| Crystal | Symmetry | Case | Theory | Atomic volume [Å3/atom] | measured |
|---|---|---|---|---|---|
| BaGe2As2 | P42mc | - | HSE06 hybrid DFT | 26.7 | volume = 26.26 Å³/atom (diffraction) |
| C20H20F6O4PS12 | P-1 | -1.5% uniaxial strain along [010] | r2SCAN+D3(BJ) | 11.6 | unstrained C20H20F6O4PS12 (P-1): volume = 12.20 Å³/atom (293 K, diffraction) |